Computed values

At the DFT (r2SCAN) level, Mg3HgSe4 (P-43m) (+2.4% biaxial strain in the (111) plane) shows a volume of 27.8 Å³/atom. At the DFT (r2SCAN) level, CuNiGe3O8 (Cm, #8) shows a volume of 10.2 Å³/atom. According to r²SCAN+D3(BJ), TiSHI (R3m) has a volume of 17.3 Å³/atom. At the DFT (LDA) level, LiZrRhSn (F-43m, #216) (under biaxial strain of -1.5% in the (001) plane) shows a volume of 15.8 Å³/atom. At the DFT (LDA) level, Pt3Au2 (P-3m1, #164) shows a volume of 15.5 Å³/atom. According to DFT-PBEsol, CsNaHgO2 (I4mm) has a volume of 23.5 Å³/atom. According to SevenNet-l3i5 (machine-learned potential), CuSnAsSe (R3m, #160) has a volume of 25.1 Å³/atom. According to optB88-vdW, ZrRhAl2 (P4/mmm, #123) has a volume of 16.7 Å³/atom. According to SOGGA11, BaV2P2 (I4/mmm, #139) has a volume of 20.6 Å³/atom. At the DFT (LDA) level, WZ aluminum arsenide (external pressure of 1 GPa) shows a volume of 22.1 Å³/atom. In experiments on AlAs (F-43m) at ambient pressure, the volume is 22.67 Å³/atom (diffraction). According to DFT (r2SCAN), Sr6Ca2N4Se (R3m, #160) has a volume of 26.8 Å³/atom. According to MS1, A15 Nb3Bi has a volume of 19.0 Å³/atom. At the DFT-PBEsol level, Al3B3As4Sb2 (P3m1, #156) shows a volume of 19.6 Å³/atom. According to DFT (r2SCAN), CsTlO2 (R-3m, #166) (under biaxial strain of -1.5% in the (0001) plane) has a volume of 17.9 Å³/atom. According to hybrid DFT (HSE06), Sn6CSi3 (R3m, #160) (remark: doubtful: this method may have relaxed the cell to another structure than the given one) has a volume of 26.4 Å³/atom. At the vdW-DF3-opt1 level, HgMoO4 (mercury(II) molybdate) (C2/c, #15) (under biaxial strain of +2.4% in the (100) plane) shows a volume of 14.0 Å³/atom. As measured, unstrained HgMoO4 (C2/c) has a volume of 13.58 Å³/atom (diffraction). At the DFT (r2SCAN) level, chalcopyrite InGaP2 (I-42d, #122) shows a volume of 22.8 Å³/atom. According to BLYP, YAg (Pm-3m, #221) has a volume of 25.3 Å³/atom. Measurements on it find a volume of 23.52 Å³/atom (diffraction). According to r²SCAN+SOC, In2GaAsSb2 (I-4m2, #119) has a volume of 30.8 Å³/atom. At the r²SCAN+rVV10+SOC level, MgZnC4N4S4 (I-4) (remark: doubtful: it relaxed to a cell whose proportions differ from the given one's by over 8%) shows a volume of 18.2 Å³/atom. According to HSE12s, Ag2Zn2AlInSe6 (P1, #1) has a volume of 25.3 Å³/atom. According to r²SCAN+SOC, HfZrSn2Te8 (I-4m2, #119) has a volume of 35.2 Å³/atom. According to PET-OMAD-S+D3(BJ) (machine-learned potential), YSc2Al2N5 (Cm, #8) has a volume of 10.5 Å³/atom. At the DFT (r2SCAN) level, AgPbSeF (P4/nmm, #129) shows a volume of 20.3 Å³/atom. At the hybrid DFT (HSE06) level, chalcopyrite copper gallium diselenide (-0.8% strain applied along the [100] axis) shows a volume of 22.1 Å³/atom. In experiments on unstrained CuGaSe2 (I-42d), the volume is 21.76 Å³/atom (293 K, diffraction). According to DFT-PBEsol, CdSe (cadmium selenide) (R3m, #160) has a volume of 28.1 Å³/atom. Experiment gives CdSe (P63mc) a volume of 28.05 Å³/atom (diffraction). At the DFT-PBEsol level, CsAlTe2 (C2/c, #15) shows a volume of 39.5 Å³/atom. At the SCAN level, PbS2 (lead(IV) sulfide) (Pnnm, #58) shows a volume of 27.8 Å³/atom. According to DFT-PBEsol, Na2LiSe3 (Cm, #8) has a volume of 24.5 Å³/atom. According to hybrid DFT (HSE06), Hf2Nb7 (C2/m) has a volume of 18.8 Å³/atom. At the MS0 level, AlTe (aluminum monotelluride) (I4/mcm, #140) shows a volume of 27.2 Å³/atom. According to DFT (r2SCAN), La2GaSi2 (P4/mbm, #127) has a volume of 24.5 Å³/atom.